First-principles data

PET-OMat-S (machine-learned potential) predicts that rhombohedral BSbGaAl2As5 (R3m, no. 160) (remark: without LO-TO splitting) has a highest Γ-point phonon frequency of 589 1/cm. LDA gives Co2ZrSi2 (I4/mmm) (remark: without LO-TO splitting) a highest Γ-point phonon frequency of 521 1/cm. PET-MAD-S 1.6 (machine-learned potential) predicts that TiSiC2 (P63mc) (+3% biaxial strain in the (0001) plane, other dimensions held) (remark: without LO-TO splitting) has a highest Γ-point phonon frequency of 801 1/cm. PBEsol predicts that tiemannite (HgSe) ((111) biaxial strain, ε = -1.2%) (remark: without LO-TO splitting) has a highest Γ-point phonon frequency of 130 1/cm. When unstrained HgSe (F-43m) is measured, the highest zone-centre phonon is 133 cm⁻¹ (90 K, Raman scattering). SevenNet-0 (machine-learned potential) gives tetragonal TiZrCN (P4/mmm, no. 123) (remark: without LO-TO splitting) a highest Γ-point phonon frequency of 511 1/cm. vdW-DF-cx predicts that fluorite MgF2 (Fm-3m, no. 225) (-2% strain applied along the [110] axis) (remark: without LO-TO splitting) has a highest Γ-point phonon frequency of 409 1/cm. Experiment gives unstrained MgF2 (rutile, P42/mnm) a highest zone-centre phonon of 511.2 cm⁻¹ (single crystal, 300 K, Raman spectroscopy). PET-OMAD-S (machine-learned potential) predicts that ZrMoSi4 (Cmme) (remark: without LO-TO splitting) has a highest Γ-point phonon frequency of 359 1/cm. Tersoff (force field) predicts that orthorhombic SiGe (Pmma, no. 51) (+3.6% strain along [001], no Poisson relaxation) (remark: without LO-TO splitting) has a highest Γ-point phonon frequency of 484 1/cm. As measured, Si0.5Ge0.5 (diamond-type random alloy, Fd-3m) has a highest zone-centre phonon of 490 cm⁻¹ (film, 300 K, Raman scattering). PBEsol predicts that α-GeTe (R3m) (at 6 GPa) (remark: without LO-TO splitting) has a highest Γ-point phonon frequency of 97 1/cm. When GeTe (rhombohedral, R3m) at ambient pressure is measured, the highest zone-centre phonon is 122 cm⁻¹ (A1 mode, Raman). LDA predicts that rhombohedral Ga2Se2Te (R-3m, no. 166) (remark: without LO-TO splitting) has a highest Γ-point phonon frequency of 230 1/cm. PET-OMat-S+D3(BJ) (machine-learned potential) predicts that rhombohedral Sb2S3 (R-3m, no. 166) (+2.4% biaxial strain parallel to (0001), zero out-of-plane strain) (remark: without LO-TO splitting) has a highest Γ-point phonon frequency of 266 1/cm. r²SCAN gives trigonal CdHgTe2 (P3m1, no. 156) (-2% strain applied along the [11-20] axis) (remark: without LO-TO splitting) a highest Γ-point phonon frequency of 142 1/cm. PET-OMAD-S+D3(BJ) (machine-learned potential) predicts that zinc-blende ZnS (remark: without LO-TO splitting) has a highest Γ-point phonon frequency of 293 1/cm. In experiments on ZnS (F-43m), the highest zone-centre phonon is 276.9 cm⁻¹ (inelastic neutron scattering at room temperature). PET-OMat-S (machine-learned potential) gives rhombohedral AgInSSe (R3m, no. 160) (remark: without LO-TO splitting) a highest Γ-point phonon frequency of 211 1/cm. PBEsol gives rock-salt CsH (remark: without LO-TO splitting) a highest Γ-point phonon frequency of 402 1/cm. r²SCAN predicts that tetragonal HfO2 (P42/nmc, no. 137) (remark: without LO-TO splitting) has a highest Γ-point phonon frequency of 676 1/cm. As measured, HfO2 (P21/c) has a highest zone-centre phonon of 773 cm⁻¹ (Raman scattering).